Computed values

crystal  symmetry  case  functional  remark  result  experiment
D022 VNi3  I4/mmm  -  PBEsol  -  a 3.480 Å; unit-cell edge length c 7.110 Å; ρ 8.758 g cm⁻³; average nearest-neighbor distance 2.460 Å; distance from nickel to the closest atom in its first coordination shell 2.460 Å; largest Ni–ligand distance in the first coordination shell 2.487 Å  a = 3.54, c = 7.22 Å (D0_22)
HfTaNb2N4  P2/m  -  LDA  -  a 5.359 Å; cell parameter along the b axis 3.107 Å; unit-cell edge length c 5.361 Å; ρ 11.87 g cm⁻³; average nearest-neighbor distance 2.177 Å; lattice parameter β (conventional cell) 109.6 deg  -
Co₂GeNi₂Si₃  Pm  ε_biax = -3% in the (100) plane  PBE  -  calculated band-gap energy 0.0 eV  -
As₂PbSi  R3m  -  revTPSS  -  calculated band-gap energy 0.0 eV  -
rutile-type O₂Zr  -  -  rigid-ion Morse (force field)  -  G_Hill 115.4 GPa; VRH-averaged elastic modulus E 302.2 GPa; C11 335.7 GPa; C12 248.2 GPa; C13 183.1 GPa; C33 484.5 GPa  O2Zr (baddeleyite, P21/c): shear modulus = 97 GPa; O2Zr (phase not stated): Young's modulus = 190 GPa (298 K)
HfN₄Nb₃  R-3m  pressure: 4 GPa  vdW-DF-cx  -  density of states within about 0.2 eV of the Fermi energy 0.389 states/eV per atom  -
Sn4SSeTe2  Pmm2  -  PET-MAD-S 1.6 (machine-learned potential)  without LO-TO splitting  highest phonon wavenumber at q = 0 (without LO–TO splitting) 183 cm^-1  -
cubic CdS  F-43m  pressure: 4 GPa  PBE  without LO-TO splitting  highest phonon wavenumber at q = 0 (without LO–TO splitting) 245 cm^-1  CdS (F-43m): highest zone-centre phonon = 246 cm⁻¹ (film, 4.1 nm, 100 K, in situ resonant Raman)
CaMnO₄Zn  I4mm  -  PBEsol  doubtful  average electron effective mass 0.39 m_e  -
CdZnSSe  Pmm2  +1.6% biaxial strain in the (001) plane  PBE  -  average electron effective mass 0.10 m_e  -
C54-Si₂Ti  -  [100] axis strained by +1.5%, remaining dimensions unchanged  MACE-MPA-0 (machine-learned potential)  -  E_strain 2.536 meV per atom; σ_uniaxial (tensile > 0) 3.798 GPa  -
ClFGe  P4/nmm  -  PET-OMat-S (machine-learned potential)  -  V/N 18 Å^3/atom  -